DFT results

| crystal | symmetry | system | method | result | observed |
|---|---|---|---|---|---|
| Lu2Ga2SiGe3O14 | C2/m | - | r²SCAN | maximum zone-centre vibrational frequency of the computational cell 893.5 cm-1 | - |
| Hf$_2$Ti$_2$N$_4$SO | Amm2 | - | HSE | maximum zone-centre vibrational frequency of the computational cell 861.5 cm-1 | - |
| ZnCdHfO$_4$ | Amm2 | - | MACE-MPA-0 (machine-learned potential) | maximum zone-centre vibrational frequency of the computational cell 708.4 cm-1 | - |
| ordered CaCu$_2$Se$_{0.5}$S$_{1.5}$ | Cm | - | HSE | maximum zone-centre vibrational frequency of the computational cell 288.3 cm-1; ΔH$_{mix}$ relative to CaCu$_2$S$_2$ (P-3m1) and CaCu$_2$Se$_2$ (P-3m1) 5.788 meV/atom | - |
| K$_2$AgAs | Cmcm | - | GGA-PBEsol | maximum zone-centre vibrational frequency of the computational cell 228.3 cm-1 | - |
| ZnIn$_3$PSe$_4$ | P1 | - | GGA-PBEsol | maximum zone-centre vibrational frequency of the computational cell 329.2 cm-1 | - |
| SrZrAsPO₈ | Cm | - | GGA-PBEsol | maximum zone-centre vibrational frequency of the computational cell 1138 cm-1 | - |
| Ba$_2$SnS$_4$ | Ama2 | - | HSE | maximum zone-centre vibrational frequency of the computational cell 354.5 cm-1 | - |
| ScBrCl2 | P1 | - | HSE06+D3 | maximum zone-centre vibrational frequency of the computational cell 348.9 cm-1; ΔH$_{mix}$ relative to ScBr$_3$ (R-3) and ScCl$_3$ (R-3) 2.615 meV/atom | - |
| CaN$_6$ | Fddd | - | r²SCAN | maximum zone-centre vibrational frequency of the computational cell 2190 cm-1 | - |
| CaFeOS | Cmc2$_1$ | - | GGA-PBEsol | maximum zone-centre vibrational frequency of the computational cell 572.0 cm-1; largest local spin magnetic moment μ$_{spin}$ 2.579 μ_B | - |
| ordered Ba$_{0.5}$Sr$_{0.5}$SeO$_4$ | P-3m1 | - | r²SCAN | maximum zone-centre vibrational frequency of the computational cell 919.1 cm-1 | - |
| Si$_2$Se$_3$O | C2 | - | GGA-PBEsol | maximum zone-centre vibrational frequency of the computational cell 965.9 cm-1 | - |
| NiAlIn | F-43m | - | BLYP | maximum zone-centre vibrational frequency of the computational cell 223.8 cm-1; ΔH$_{mix}$ relative to NiIn$_2$ (Fm-3m) and NiAl$_2$ (Fm-3m) 78.01 meV/atom | - |
| ordered Ba$_{1.5}$Sr$_{1.5}$OS$_2$ | Cm | - | SevenNet-0 (machine-learned potential) | maximum zone-centre vibrational frequency of the computational cell 300.5 cm-1; ΔH$_{mix}$ relative to Ba$_3$OS$_2$ (P-3m1) and Sr$_3$OS$_2$ (P-3m1) 17.18 meV/atom | - |
| strontium dioxide (SrO$_2$) | Pna2$_1$ | keeping the CaO$_2$ lattice | PET-OMat-S (machine-learned potential) | maximum zone-centre vibrational frequency of the computational cell 943.2 cm-1 | - |
| ordered GeSe$_{0.75}$S$_{0.25}$ | Pm | - | r2SCAN+rVV10 | maximum zone-centre vibrational frequency of the computational cell 298.8 cm-1; ΔH$_{mix}$ relative to GeSe (Pnma) and GeS (Pnma) 4.398 meV/atom | - |
| PdPtS$_4$Cl$_4$ | P-1 | - | r2SCAN+D3(BJ) | maximum zone-centre vibrational frequency of the computational cell 460.1 cm-1; ΔH$_{mix}$ relative to PtS$_2$Cl$_2$ (C2/m) and PdS$_2$Cl$_2$ (C2/m) -0.026 meV/atom | - |
| Cd$_2$HgS$_2$Se | Cm | - | r²SCAN | maximum zone-centre vibrational frequency of the computational cell 281.6 cm-1 | - |
| In3GaAs4 | Pmm2 | - | HSE | maximum zone-centre vibrational frequency of the computational cell 247.7 cm-1 | - |
| Sr$_2$As$_2$O$_2$Se$_3$ | C2/m | - | MACE-MPA-0 (machine-learned potential) | maximum zone-centre vibrational frequency of the computational cell 685.3 cm-1 | - |
| B1 yttrium monosulphide | - | - | GGA-PBEsol | maximum zone-centre vibrational frequency of the computational cell 300.6 cm-1; Hill-averaged Poisson ratio 0.302; isotropic aggregate V$_P$ 5.828 km/s; shear sound speed (polycrystalline) 3.102 km/s; Θ$_D$ (elastic) 378.2 K | Poisson's ratio 0.284 (single crystal, isotropic average of ultrasonic single-crystal elastic constants), longitudinal speed of sound 5794 m/s (NaCl type, polycrystal), transverse speed of sound 3.181 km/s (single crystal, isotropic average of ultrasonic single-crystal elastic constants), Debye temperature 358 K (single crystal, calorimetric, low-temperature specific heat) |
| Lu$_2$ScInGaN$_5$ | Imm2 | - | HSE | maximum zone-centre vibrational frequency of the computational cell 654.7 cm-1 | - |
| Pd$_3$InSn$_2$ | Cmmm | - | PET-OMat-S (machine-learned potential) | maximum zone-centre vibrational frequency of the computational cell 221.3 cm-1 | - |
| TiSnO$_4$ | I4$_1$md | - | GGA-PBEsol | maximum zone-centre vibrational frequency of the computational cell 755.8 cm-1; ΔH$_{mix}$ relative to TiO$_2$ (P42/mnm) and SnO$_2$ (P42/mnm) 44.74 meV/atom | - |
| Fe$_4$CoSn | P4/mmm | - | PET-OMat-S (machine-learned potential) | maximum zone-centre vibrational frequency of the computational cell 284.6 cm-1 | - |
| BeCu$_2$GeSe$_4$ | I-42m | - | r²SCAN | maximum zone-centre vibrational frequency of the computational cell 491.0 cm-1 | - |
| ordered LaAl$_{0.5}$In$_{0.5}$O$_3$ | R-3 | - | r²SCAN | maximum zone-centre vibrational frequency of the computational cell 705.0 cm-1 | - |
| GaPGeS | P3m1 | - | rVV10 | maximum zone-centre vibrational frequency of the computational cell 358.6 cm-1 | - |
| CuAuV$_2$O$_6$ | R3 | - | HSE | maximum zone-centre vibrational frequency of the computational cell 832.1 cm-1 | - |
| AuCrS₂ | R3̄m | -2% isotropic strain within the (101̄0) plane | PET-OMat-S (machine-learned potential) | maximum zone-centre vibrational frequency of the computational cell 439.6 cm-1; strain energy 10.67 meV/atom; average in-plane normal stress (+ tensile, − compressive) -4.457 GPa | - |
| NaTlSSe | I2$_1$2$_1$2$_1$ | - | GGA-PBEsol | maximum zone-centre vibrational frequency of the computational cell 273.7 cm-1 | - |